First-principles data

## PtCu2Te (I-4)
r2SCAN results
net magnetic moment μ: 0.0 μB/atom

## CoMnP2O7 (C2)
r2SCAN results
calculated min. direct gap: 1.89 eV

## rhombohedral YOF (R-3m)
r2SCANh results
average volume per atom: 13 Å³ per atom
measured: volume = 13.10 Å³/atom (diffraction)

## Ra2FePdO6 (P2/c)
r2SCAN+U results
calculated min. direct gap: 1.20 eV

## TlBiF6 (R-3m)
r2SCAN results
density ρ: 6.32 g/cm³
E_hull (compound itself excluded from the hull): 234 meV per atom
atomization energy per atom: 3.29 eV atom⁻¹

## BeHBO3 (P21)
PBE results
average volume per atom: 7 Å³ per atom

## η-Mn3N2
r2SCAN+rVV10 results
net magnetic moment μ: 0.0 μB/atom

## Cs2PbI2Cl2 (I4/mmm)
r2SCAN with spin-orbit coupling results
r2SCAN spin splitting at the valence band maximum: 0.000 meV
Rashba parameter at the VBM (r2SCAN): 0.00 eV Å
r2SCAN spin splitting at the conduction band minimum: 0.000 meV
CBM Rashba splitting parameter calculated with r²SCAN: 0.00 eV Å
r2SCAN VBM valley splitting: 0.000 meV

## Hg3Ga4Se9 (C2)
r2SCAN+rVV10 results
density ρ: 6.44 g/cm³
E_hull (compound itself excluded from the hull): 12 meV per atom
atomization energy per atom: 2.96 eV atom⁻¹

## SrEu2Cl6 (P-62m)
r2SCAN results
average volume per atom: 25 Å³ per atom

## Nb2Mo3O14 (Cm)
r2SCAN+U results
net magnetic moment μ: 0.0 μB/atom

## antifluorite Na2O
r2SCAN+rVV10 results
calculated min. direct gap: 2.62 eV

## CuV2O4 (Fd-3m)
r2SCAN results
maximum on-site magnetic moment: 1.30 μ_B
saturation magnetic polarisation Js: 0.49 T
magnitude of the spin polarisation of the Fermi-level density of states: 100 %
lowest energy among non-FM spin configurations, referenced to FM: 22 meV per magnetic atom

## EuPt5InP2 (P4/mmm)
r2SCAN results
average volume per atom: 17 Å³ per atom

## Li2NiBN (P4/nmm)
PBE results
net magnetic moment μ: 0.0 μB/atom

## ScMgPdCu (P4/nmm)
PBEsol results
density ρ: 6.09 g/cm³
electronic DOS g(EF): 0.55 per eV per atom

## CaLaMnO4 (I4mm)
r2SCAN+U results
density ρ: 5.47 g/cm³
E_hull (compound itself excluded from the hull): 60 meV per atom
electronic DOS g(EF): 0.16 per eV per atom

## AuTeBr7 (P-1)
HSE06 results
calculated min. direct gap: 2.05 eV

## U3B2N2 (R-3m)
r2SCAN results
net magnetic moment μ: 0.0 μB/atom

## MnMoCl5 (C2221)
r2SCAN+U+rVV10 results
average volume per atom: 25 Å³ per atom

## Na2Zn(C2O4)2 (P-1)
HSE06 results
calculated band-gap energy: 5.1 eV

## Ta3CoTe (Pmmn)
r2SCAN+rVV10 results
formation energy from the elements: 0.2 eV atom⁻¹

## Cu2OCl2 (Fddd)
r2SCAN results
calculated min. direct gap: 1.08 eV

## Sr2PdWO6 (Fm-3m)
r2SCAN results
density ρ: 6.99 g/cm³
atomization energy per atom: 5.63 eV atom⁻¹